Computed values

formula	symmetry	case	method	remark	result	lab value
Zn3Be3Se5Te	P3m1	-	TASK	-	calculated band gap 3.13 eV	-
ordered Cd0.25Hg0.75Se0.75Te0.25	Cm	-	DFT (LDA)	doubtful: it includes the strain energy of another functional's geometry	formation energy -0.24 eV/atom	-
ordered Zn2AsI0.5Br0.5	I-4	-	DFT-r2SCAN	-	static dielectric constant 15.8	-
RuCu2	P-3m1	-	PET-MAD-S 1.6 (machine-learned potential)	-	formation energy 0.21 eV/atom	-
ScPtCo4	F-43m	-	DFT-PBEsol	without LO-TO splitting	highest zone-center phonon frequency 343 cm-1	-
ZnHfO3	R3c	+1.5% uniaxial strain parallel to [1-100]	HISS	-	calculated band gap 6.29 eV	-
Hf2RuRh	Fm-3m	-	DFT (LDA)	-	volume 16.2 Å³/atom	-
TaPtCu4	F-43m	-	DFT-PBEsol	-	volume 12.6 Å³/atom	-
Ag2CaPbBr6	R3	-	DFT-HSE06	-	calculated smallest direct gap 3.855 eV	-
BF2	P21/c	-	PET-OMAD-S+D3(BJ) (machine-learned potential)	-	lowest optical phonon at the zone centre (negative if imaginary) 42.06 cm⁻¹	-
Li2GeSeTe	P21/m	-	DFT-r2SCAN	doubtful: two programs disagree under PBEsol	lattice constant c 10.01 Å	-
ZrVRu2	Fm-3m	-	DFT-HSE06	-	formation energy -0.47 eV/atom	-
MgCuF4	P21/c	-	HISS	-	net magnetic moment 0.17 μB/atom	-
Pt	-	+2% uniaxial strain parallel to [001]	DFT-PBEsol	-	volume 15.1 Å³/atom	unstrained Pt (Fm-3m): volume = 15.08 Å³/atom (diffraction)
TiNbCN	I-4m2	-	BLYP	-	density of states within about 0.2 eV of the Fermi level 0.386 states/eV per atom	-
KCuH2	C2/m	+2% uniaxial strain parallel to [001]	DFT-PBEsol	-	lowest optical phonon at the zone centre (negative if imaginary) 64.03 cm⁻¹; mean electronic relative permittivity 4.578; long-wavelength refractive index (mean over directions) 2.140	-